Computed values

When Cd₂AsH (space group P4/mmm, #123) is calculated with PBEsol, the average DOS within approximately ±0.4 eV of the Fermi level is 0.256 states/eV per atom.
We ran PBEsol on GaNb₆Sb (space group Pm3̄, #200) (1 + 1 superlattice) (remark: doubtful) and found that its average DOS within approximately ±0.4 eV of the Fermi level is 1.059 states/eV per atom.
When Sr2N (space group R-3m) is calculated with optB88-vdW, the average DOS within approximately ±0.4 eV of the Fermi level is 0.346 states/eV per atom.
In experiments on Co (cubic close-packed (fcc), nanocrystalline, Fm-3m), the ordered moment is 1.8 μB (film, 21.6 nm, for Co, 300 K, SQUID magnetometry). We ran AM05 on Co (space group Fm-3m) and found that its average DOS within approximately ±0.4 eV of the Fermi level is 1.107 states/eV per atom, its spin polarisation in the vicinity of the Fermi level is -70.49 % and its largest atomic spin magnetic moment is 1.752 μB.
When GdGeSn (space group I4̄m2, #119) is calculated with PBE, the average DOS within approximately ±0.4 eV of the Fermi level is 0.988 states/eV per atom, the spin polarisation in the vicinity of the Fermi level is -54.94 % and the largest atomic spin magnetic moment is 6.983 μB.
We ran PBEsol on Ni₂CrTiSb₂ (space group R3m, #160) and found that its average DOS within approximately ±0.4 eV of the Fermi level is 0.638 states/eV per atom, its spin polarisation in the vicinity of the Fermi level is 64.72 % and its largest atomic spin magnetic moment is 3.295 μB.
When HfYC₄ (space group Pmmm, #47) is calculated with MS2, the average DOS within approximately ±0.4 eV of the Fermi level is 0.194 states/eV per atom.
We ran PBEsol on silver subfluoride (Ag₂F) and found that its average DOS within approximately ±0.4 eV of the Fermi level is 0.125 states/eV per atom.
When AgGaSeTe (space group P3m1) is calculated with PBE, the average DOS within approximately ±0.4 eV of the Fermi level is 0.367 states/eV per atom.
We ran LDA on EuCd2SbAs (space group P3m1) (1 + 1 superlattice) and found that its average DOS within approximately ±0.4 eV of the Fermi level is 0.551 states/eV per atom, its spin polarisation in the vicinity of the Fermi level is 74.89 % and its largest atomic spin magnetic moment is 6.771 μB.
When HfZrS2TeSe (space group P3m1) (2 + 2 superlattice) is calculated with PBEsol, the average DOS within approximately ±0.4 eV of the Fermi level is 0.182 states/eV per atom.
When PdNiPt₂Si₄ (space group Pm, #6) (1 + 1 superlattice) is calculated with rSCAN, the average DOS within approximately ±0.4 eV of the Fermi level is 0.258 states/eV per atom.
We ran PBE+D3(BJ) on SnZrSe₄ (space group P2/m, #10) and found that its average DOS within approximately ±0.4 eV of the Fermi level is 0.248 states/eV per atom.
When VO₂(R) is calculated with PBEsol, the average DOS within approximately ±0.4 eV of the Fermi level is 0.537 states/eV per atom, the spin polarisation in the vicinity of the Fermi level is 71.38 % and the largest atomic spin magnetic moment is 1.015 μB.
When ordered Zr₀.₅Ti₀.₅ (space group P6̄m2, #187) (1 + 1 superlattice) is calculated with r2SCAN, the average DOS within approximately ±0.4 eV of the Fermi level is 1.084 states/eV per atom.
When MoZr₂HfN₄ (space group Cm, #8) is calculated with LDA, the average DOS within approximately ±0.4 eV of the Fermi level is 0.485 states/eV per atom.
When CrN (space group P63/mmc) is calculated with r2SCAN, the average DOS within approximately ±0.4 eV of the Fermi level is 0.574 states/eV per atom.
When TaNbS2F4 (space group P4/mmm) (2 + 2 superlattice) is calculated with PBEsol, the average DOS within approximately ±0.4 eV of the Fermi level is 0.441 states/eV per atom.
When ordered MnNiSe₀.₅S₀.₅Te (space group P3m1, #156) (1 + 1 superlattice) is calculated with PBE (remark: doubtful), the average DOS within approximately ±0.4 eV of the Fermi level is 0.541 states/eV per atom, the spin polarisation in the vicinity of the Fermi level is 23.53 % and the largest atomic spin magnetic moment is 3.744 μB.
When IrCu (space group P4/nmm, #129) (2 + 2 superlattice) is calculated with PBE, the average DOS within approximately ±0.4 eV of the Fermi level is 0.754 states/eV per atom, the modulus of rigidity (Hill average) is 102.1 GPa, the VRH-averaged elastic modulus E is 264.0 GPa, the direction-averaged Drude plasma frequency is 4.675 eV, the bare in-plane plasma frequency ωp,ab is 4.682 eV and the Drude plasma energy ħω_p along the c axis is 4.661 eV.
When WNbGeSi₃ (space group Cm, #8) is calculated with r2SCAN, the average DOS within approximately ±0.4 eV of the Fermi level is 0.244 states/eV per atom.
We ran PBE on hcp Mg and found that its average DOS within approximately ±0.4 eV of the Fermi level is 0.404 states/eV per atom.
We ran LDA (VWN) on Sc2Ag4MgAl (space group P4/nmm) (2 + 2 superlattice) and found that its average DOS within approximately ±0.4 eV of the Fermi level is 0.518 states/eV per atom.
When WGe₂ (space group I4/mmm, #139) is calculated with LDA, the average DOS within approximately ±0.4 eV of the Fermi level is 0.266 states/eV per atom, the modulus of rigidity (Hill average) is 151.1 GPa, the VRH-averaged elastic modulus E is 362.1 GPa, the C11 is 357.3 GPa, the C12 is 136.5 GPa and the C13 is 101.0 GPa.